Simulation summary

crystal, space group, case, theory, remark, calculated bandgap [eV], experiment
Y₂ScInN₄, No. 160, -, rVV10, -, 0.9, -
TiO₂, No. 227, +1.5% (001) biaxial strain, rSCAN, -, 3.9, TiO2 (TiO2(B)): band gap = 3.0 eV (n-type)
Ca₃H₂I₄, No. 139, under 3 GPa pressure, r2SCAN+rVV10, -, 2.4, -
InGa₂P₃, No. 8, "ε = +2.25% along [100], all other strain components zero", HSE06@PBE, -, 1.8, -
CdHg3Br8, P-42m, -1% biaxial strain in the (001) plane, PBE0@PBE, -, 3.4, -
CdHgSTe, No. 156, +0.5% strain applied along the [0001] axis, PBE+D3(BJ), -, 0.0, -
PtOS, No. 65, -, r2SCAN meta-GGA, -, 0.0, -
Ba₃TiSn₂O₉, No. 164, -, DFT (PBE), -, 2.7, -
Ba₂ZrTiO₆, No. 99, -, DFT (PBE), -, 1.8, "Ba2ZrTiO6 (alloy, Pm-3m): band gap = 3.3 eV (diffuse reflectance)"
L12 TaCo3, Pm-3m, +1.5% biaxial strain in the (110) plane, DFT (PBEsol), -, 0.0, -
K₂PdF₄, No. 139, keeping the K₂NiF₄ lattice, DFT (PBE), doubtful, 0.0, -
Cu₂InGaO₄, No. 12, under 5 GPa pressure, AM05, -, 0.7, -
Tl₃SbS₃, No. 160, -, GW (G0W0@PBE), -, 1.8, band gap = 1.48 eV (direct)
HfTiC₂, No. 123, -, DFT-LDA, -, 0.0, -
HfMoN₂, No. 164, -1% (0001) biaxial strain, DFT (PBEsol), -, 0.0, -
SnGeSb4Te8, P2/m, -, MS2, -, 0.1, -